Simulation summary

Calculations on Be2Al2SnO7 [R32] with r²SCAN+rVV10, averaged at 300 K yield an average hole effective mass of 3.30 m_e. Calculations on Li₁₉Na₉Si₇O₂₈ [P1, No. 1] with r2SCAN meta-GGA yield a volume of 10.3 Å3/atom. Calculations on Ga₄Pd₃ [R-3m, No. 166] with r2SCAN meta-GGA yield a mass per unit volume of 9.01 g/cm³, an energy relative to the most stable decomposition products of 53 meV atom⁻¹, an E_coh of 3.89 eV per atom and a N(EF) of 0.38 per eV per atom. With DFT (PBE), we obtain for AuThSi [P-6m2, No. 187] a mass per unit volume of 11.33 g/cm³, an energy relative to the most stable decomposition products of -33 meV atom⁻¹, an E_coh of 5.42 eV per atom and a N(EF) of 0.88 per eV per atom. With r2SCAN meta-GGA, we obtain for TaYON₂ [Cc, No. 9] a maximum sound velocity over all directions of 7.00 km s⁻¹. With r2SCAN meta-GGA, we obtain for Nb₂KS₄ [P-6m2, No. 187] a mass per unit volume of 3.69 g/cm³, an energy relative to the most stable decomposition products of 7 meV atom⁻¹, an E_coh of 5.09 eV per atom and a N(EF) of 0.27 per eV per atom. With DFT (PBEsol), we obtain for a 1.05-micrometre layer of Al₂AsP containing 1 × 10¹⁵ dopant atoms per cubic centimetre a ΔE vs. binaries of 6.9 meV atom⁻¹. Calculations on CN-terminated C-face 3C-SiC(111) under −3% strain with LDA (remark: counted from the hydrogen-terminated face) yield a change in surface stress (Δf) of -2.36 N/m. Calculations on MoNa₃O₃N [Pmn2₁, No. 31] with HSE06 hybrid DFT yield a calculated VBM–CBM gap of 5.03 eV. Calculations on Ni₃Te₂ [P2₁/m, No. 11] with r2SCAN meta-GGA yield a volume of 17.3 Å3/atom. When it is measured, the volume is 17.41 Å³/atom (diffraction). Calculations on the (0001) thorium nitride fluoride surface [R-3m, No. 166] with band alignment in G0W0 (on r²SCAN's bands) yield an IP (G0W0, most stable surface) of 4.92 eV and an EA (G0W0) of 1.10 eV. With r2SCAN meta-GGA, we obtain for the (001) surface of Sr3Zr2O7 [I4/mmm] a surface energy per unit area of 0.90 J m-2. With DFT (PBE), we obtain for In₃La₂Ba [P4/mmm, No. 123] a net spin moment of 0.00 Bohr magnetons per atom. With r²SCAN+rVV10, we obtain for In₂Ni₁₁Te₄ [Amm2, No. 38] an E_f of -0.14 eV per atom. Calculations on PdLiH [P4/mmm, No. 123] with r2SCAN meta-GGA yield a mass per unit volume of 6.27 g/cm³, an E_coh of 3.07 eV per atom and a N(EF) of 0.14 per eV per atom. With r2SCAN meta-GGA, we obtain for NiGe2 [Fm-3m] a mass per unit volume of 7.39 g/cm³, an energy relative to the most stable decomposition products of 63 meV atom⁻¹, an E_coh of 4.25 eV per atom and a N(EF) of 0.34 per eV per atom. Calculations on the (0001) In₃Pd₄K₂ surface [P-3m1, No. 164] with r²SCAN+rVV10 yield a surface energy per unit area of 0.12 J m-2. Calculations on NaCl-type barium polonide with r²SCAN+rVV10 yield an E_f of -1.86 eV per atom. With r2SCAN meta-GGA, we obtain for Ni₃Sb₂Se₂ [R-3m, No. 166] a net spin moment of 0.00 Bohr magnetons per atom. With r2SCAN meta-GGA, we obtain for alpha-ThSi2-type calcium disilicide a mass per unit volume of 2.60 g/cm³, an energy relative to the most stable decomposition products of 24 meV atom⁻¹, an E_coh of 4.21 eV per atom and a N(EF) of 0.25 per eV per atom. When it is measured, the density is 2.58 g/cm³ (α-ThSi2 type, high-pressure high-temperature synthesised form, X-ray diffraction). Calculations on the TaC/(AlN)_8/GaN stack at +0% strain with In in atomic layer 6 of the channel with DFT (PBEsol) (remark: planes in order from the GaN) yield an areal carrier density of 7.88 10¹²/cm², an avg. barrier height of 2.07 eV, a minimum intralayer buckling δ_min of the nitride planes of 0.57 Å and a depth of the two-dimensional electron gas of 12.0 Å. Calculations on 1T-platinum ditelluride with rev-vdW-DF2 yield a volume of 25.1 Å3/atom. Experimentally, it has a volume of 24.43 Å³/atom (diffraction). With r²SCAN+rVV10, we obtain for rubidium trichlorostannate [R3c, No. 161] a net spin moment of 0.00 Bohr magnetons per atom. With r²SCAN, we obtain for a crystal of ZnTe grown at anion share 0 and a temperature of 1000 °C, with arsenic doping of 10^19.3 per cm³ (remark: in holes, at the solubility limit) a doping limit in cm⁻³ (log10) of 20.38. Calculations on Nb₂TeSe₂O₁₃ [C2, No. 5] with HSE06+D3 yield a calculated VBM–CBM gap of 4.19 eV. With HSE06 with spin-orbit coupling, we obtain for trithorium tetraphosphide [I-43d, No. 220] an Eg,dir − Eg (HSE06+SOC) of 0.18 eV and a decrease in the HSE06 bandgap on including SOC of 0.12 eV. Calculations on AlPt₆Ni₂ [P-31m, No. 162] with DFT (PBE) yield a mass per unit volume of 16.77 g/cm³, an E_coh of 5.45 eV per atom and a N(EF) of 1.06 per eV per atom. Calculations on Y₂TeS₂ [C2/c, No. 15] with HSE06 hybrid DFT yield a calculated VBM–CBM gap of 2.29 eV. Calculations on potassium vanadium trioxide [Pbcm, No. 57] with r2SCAN meta-GGA yield an electronic contribution to the dielectric constant from r2SCAN of 3.15. With the study of adsorption in HSE06 (starting from r²SCAN's structures), we obtain for the (001) surface of Cd3TeO6 [P21/c] a H adsorption energy (HSE06) of -0.17 eV. Calculations on Be₂SrN₂ [I4/mcm, No. 140] with r2SCAN meta-GGA yield a mass per unit volume of 3.75 g/cm³, an energy relative to the most stable decomposition products of -122 meV atom⁻¹ and an E_coh of 5.02 eV per atom. Calculations on ScMgNaBr₆ [Fdd2, No. 43] with r²SCAN+rVV10 yield a calculated direct band gap of 3.54 eV.